First-principles data

TiBa2SiO6 (space group Fm-3m) by r2SCAN+D3(BJ) => minimum optical phonon frequency ω_min at the Γ point (imaginary modes negative) 128.5 cm-1
NbIr2RuO8 (space group Cmm2), [001] axis strained by +1.6%, remaining dimensions unchanged by MACE-MPA-0 (machine-learned potential) => ΔE vs. the undeformed cell 3.247 meV per atom, applied uniaxial stress (σ > 0 for tension) 5.718 GPa
vacancy-ordered double perovskite PbCs2Cl6 (space group Fm-3m), under uniaxial strain of +1.5% in the [111] direction by DFT-PBE (remark: doubtful) => hole conductivity effective mass (directional harmonic mean) 2.154 m_e
Cs4HfSnCl12 (space group R-3m) by DFT (LDA) => average electron effective mass 0.69 m_e
simple cubic Ge (space group Pm-3m) by PET-MAD-S 1.6 (machine-learned potential) => volume per atom 19.1 Å3/atom; vs lab value: Ge (Fd-3m): volume = 22.63 Å³/atom (diffraction)
zinc-blende ZnS (space group F-43m), under uniaxial strain of +0.75% in the [111] direction by DFT-PBEsol => minimum optical phonon frequency ω_min at the Γ point (imaginary modes negative) 277.2 cm-1, mean clamped-ion dielectric constant 6.067, directionally averaged long-wavelength refractive index 2.463, extraordinary minus ordinary refractive index 0.010; vs lab value: unstrained ZnS (wurtzite, P63mc): size of the birefringence = 0.004 (single crystal, at 1400 nm); unstrained ZnS (zincblende, F-43m): electronic permittivity = 5.07; unstrained ZnS (β, F-43m): refractive index = 2.4
Sn2ZrSi3O12 (space group P1) by DFT-PBEsol (remark: doubtful) => hole conductivity effective mass (directional harmonic mean) 7.833 m_e
NiCoGeSi (space group P21) by RPBE => near-Fermi-level density of states (DOS, window half-width ≈ 0.2 eV) 0.449 states/eV per atom
cubic Bi2Pt by DFT-r2SCAN => near-Fermi-level density of states (DOS, window half-width ≈ 0.4 eV) 0.330 states/eV per atom
Al4SbPS3 (space group P-6m2) by PBE+D3(BJ) => volume per atom 20.4 Å3/atom
NbTaAg2O6 (space group P4/mmm) by SevenNet-0 (machine-learned potential) => volume per atom 12.9 Å3/atom
ZrTi3Se8 (space group P-4m2) by GFN1-xTB (tight binding) => volume per atom 23.0 Å3/atom
zinc-blende HfC (space group F-43m) by PET-OMAD-S (machine-learned potential) => heat of formation -0.24 eV per atom; vs lab value: HfC (cubic face-centered, Fm-3m): formation enthalpy = -55 kcal/mol
wurtzite BeS (space group P63mc) by DFT-PBEsol => minimum optical phonon frequency ω_min at the Γ point (imaginary modes negative) 156.4 cm-1, mean clamped-ion dielectric constant 5.401, directionally averaged long-wavelength refractive index 2.324, extraordinary minus ordinary refractive index 0.027
Ga2AlN2As (space group P3m1), +2.4% uniaxial strain along [11-20] by DFT-PBE => near-Fermi-level density of states (DOS, window half-width ≈ 0.2 eV) 0.131 states/eV per atom, ΔE vs. the undeformed cell 2.844 meV per atom, applied uniaxial stress (σ > 0 for tension) 3.063 GPa
MoW2S5Se, ultrathin sheet, uniaxial ε = +1% along the shortest lattice translation by DFT-PBE => calculated energy band gap 1.70 eV
SrTi2SnO6 (space group Fm-3m) by DFT-PBEsol => average electron effective mass 0.58 m_e
Li4CuAsF3 (space group P6/mmm), +1.5% uniaxial strain along [0001] by PET-OMat-S (machine-learned potential) => volume per atom 13.3 Å3/atom
TbCrSi3 (space group Cmmm) by DFT-PBE => volume per atom 17.4 Å3/atom
CoPtAl2 (space group P4/mmm), on the lattice of CoNiAl2 by DFT-PBEsol => near-Fermi-level density of states (DOS, window half-width ≈ 0.2 eV) 0.407 states/eV per atom, average Fermi velocity 5.447 10⁵ m/s, spin polarization near E_F 3.19 %, max. atomic spin moment m_s 0.671 μB
Ge2SSe, ultrathin sheet, -1% equibiaxial in-plane strain by HSE06@PBE => ionisation energy 4.89 eV
SbNbSe4 (space group Cmmm) by DFT-PBE => volume per atom 28.0 Å3/atom
Al5YN6 (space group P-3m1) by DFT-HSE06 => calculated energy band gap 1.23 eV
BiInNi2 (space group Pmn21), +4.5% equibiaxial strain in (010) by revTPSS => near-Fermi-level density of states (DOS, window half-width ≈ 0.2 eV) 0.543 states/eV per atom, ΔE vs. the undeformed cell 22.35 meV per atom, mean in-plane stress (negative in compression) 4.725 GPa